Task: estimate the r2SCAN+U result for elpasolite K₂NaNiF₆.
Answer: volume per atom 13.8 Å³ per atom

Task: estimate the DFT-r2SCAN result for Cu₂MnAl Heusler alloy (space group Fm-3m).
Answer: largest site-resolved magnetic moment 3.73 Bohr magnetons, spontaneous magnetization 0.86 T, magnitude of the spin polarization at the Fermi level 9 % and E(lowest non-FM order) − E(FM) 95.9 meV per magnetic atom
When Cu2MnAl (Fm-3m) is measured, the ordered moment is 4 μB (Heusler, for Mn) and the saturation magnetisation is 0.912 T (0 K).

Q: What does DFT-r2SCAN give for Zr₆Ta₃Mo₂C₉ (space group I4/mmm)?
A: The largest site-resolved magnetic moment is 0.96 Bohr magnetons, the spontaneous magnetization is 0.00 T, the magnitude of the spin polarization at the Fermi level is 0.0 % and the E(lowest non-FM order) − E(FM) is -109 meV per magnetic atom.

Q: What does DFT-PBE give for Be2(HPO3)(H2PO2)2·H2O (space group P1)?
A: The mass per unit volume is 1.44 g/cm³, the energy relative to competing phases is 17 meV per atom and the cohesion energy is 4.43 eV per atom.

Task: estimate the DFT-r2SCAN result for MgPtSi (space group P-62m).
Answer: mass per unit volume 8.62 g/cm³, energy relative to competing phases 49 meV per atom, cohesion energy 4.74 eV per atom and density of states at the Fermi level 0.31 per eV per atom

Task: estimate the DFT-r2SCAN result for CsSeH (space group I4/m).
Answer: mass per unit volume 4.07 g/cm³, energy relative to competing phases -103 meV per atom and cohesion energy 2.72 eV per atom

Task: estimate the r2SCANh result for CaZn₂As₂ (space group P-3m1).
Answer: enthalpy of formation -0.84 eV per atom

Task: estimate the DFT-r2SCAN result for Ca₂Ni₂CuSi₄ (space group Cmcm).
Answer: mass per unit volume 4.32 g/cm³, energy relative to competing phases 12 meV per atom, cohesion energy 4.57 eV per atom and density of states at the Fermi level 0.36 per eV per atom

Task: estimate the DFT (r2SCAN) result for BaNi₂(AsO₄)₂ (space group R-3).
Answer: r2SCAN mean-field band gap underlying one-shot GW 3.03 eV

Task: estimate the DFT-r2SCAN result for Rb₂TeO₃ (space group P-3).
Answer: enthalpy of formation -1.61 eV per atom

Q: What does r2SCAN+rVV10 give for K2PdC2 (space group Fddd)?
A: The total magnetic moment per atom is 0.00 Bohr magnetons per atom.

Task: estimate the r2SCAN+rVV10 result for TlBC₄N₄ (space group I4₁/a).
Answer: enthalpy of formation 0.21 eV per atom

Task: estimate the DFT-PBE result for hexagonal ZnIn₂S₄ (space group P6₃mc).
Answer: total magnetic moment per atom 0.00 Bohr magnetons per atom

Task: estimate the r2SCAN+U result for Ag3CoCl8 (space group R-3).
Answer: largest site-resolved magnetic moment 2.69 Bohr magnetons, spontaneous magnetization 0.23 T and E(lowest non-FM order) − E(FM) 12 meV per magnetic atom

Q: What does r2SCAN+rVV10 give for CsAsO₃ (space group Pbcm)?
A: The enthalpy of formation is -1.70 eV per atom.

Q: What does r2SCAN+U give for KCrN₂F₄ (space group I-4m2)?
A: The calculated VBM–CBM gap is 2.36 eV.

Q: What does DFT-PBE give for BeH(BH4) (space group I212121)?
A: The mass per unit volume is 0.67 g/cm³ and the cohesion energy is 3.13 eV per atom.

Task: estimate the DFT-r2SCAN result for Ti₂Ni₅Pt (space group Cmcm).
Answer: mass per unit volume 10.04 g/cm³, energy relative to competing phases 10 meV per atom, cohesion energy 5.35 eV per atom and density of states at the Fermi level 0.15 per eV per atom

Q: What does r2SCAN+U give for Tl₂CuMoF₆ (space group Fm-3m)?
A: The enthalpy of formation is -2.13 eV per atom.

Task: estimate the DFT-r2SCAN result for VSiAs (space group P4/nmm).
Answer: enthalpy of formation -0.46 eV per atom

Task: estimate the DFT-HSE06 result for BiCdO₂I (space group P4mm).
Answer: calculated VBM–CBM gap 2.59 eV
In the lab, BiCdO2I (alloy, I4/mmm) shows a band gap of 2.52 eV (nanostructure, optical absorption edge).

Task: estimate the r2SCAN+D4 result for NH₄PI₄ (space group P-1).
Answer: mass per unit volume 3.49 g/cm³ and energy relative to competing phases 38 meV per atom

Q: What does DFT-r2SCAN give for Na3Li4Cu2Br11 (space group P-1) (remark: the magnetic order is undecided)?
A: The largest site-resolved magnetic moment is 0.50 Bohr magnetons, the spontaneous magnetization is 0.05 T and the E(lowest non-FM order) − E(FM) is 0.0 meV per magnetic atom.

Task: estimate the DFT-PBE result for Ta₂ReRu (space group Fm-3m).
Answer: enthalpy of formation -0.37 eV per atom

Q: What does PBEsol+DMFT at 600 K, paramagnetic give for La₂YMn₃P₃O₃ (space group Pmmn) (double counting: following, kelvin: 600)?
A: The calculated energy gap of the paramagnetic state from dynamical mean-field theory is 0.6 eV, the largest long-time local moment (z component, paramagnetic DMFT) is 4.3 Bohr magnetons and the maximum DMFT instantaneous local moment √⟨m_z²⟩ is 4.38 Bohr magnetons.

Q: What does r2SCAN+U give for Pb₃FeAs₈O₂₄ (space group P2/m)?
A: The enthalpy of formation is -1.47 eV per atom.

Q: What does r2SCAN+U give for Rb₂NiPdF₆ (space group P4/mmm)?
A: The mass per unit volume is 5.07 g/cm³ and the energy relative to competing phases is 11 meV per atom.

Q: What does r2SCANh give for CaY₂S₄ (space group Pnma)?
A: The total magnetic moment per atom is 0.00 Bohr magnetons per atom.

Task: estimate the DFT-r2SCAN result for LuPdIn (space group P-62m) (non-spin-polarized).
Answer: mass per unit volume 10.58 g/cm³, cohesion energy 4.47 eV per atom and density of states at the Fermi level 0.699 per eV per atom

Q: What does r2SCAN with spin-orbit coupling give for Cs₄Pb₅ (space group I4)?
A: The r2SCAN spin splitting at the valence band maximum is 342 meV, the CBM spin splitting (r2SCAN) is 41 meV, the Rashba parameter at the conduction band minimum (r2SCAN) is 0.50 eV Å, the proportion of conduction band edge spin polarization along one axis, r2SCAN meta-GGA is 80 % and the overall uniaxial spin fraction at the conduction band minimum in r²SCAN is 46 %.

Q: What does DFT-HSE06 give for LuCmO₃ (space group Pnma)?
A: The calculated E_g (direct) is 5.46 eV.

Q: What does BEEF-vdW against the same mixture give for ScCoH₆ (space group C2/m) (compare: mixture)?
A: The BEEF-vdW energy relative to the mixture of competing phases is 118 meV per atom.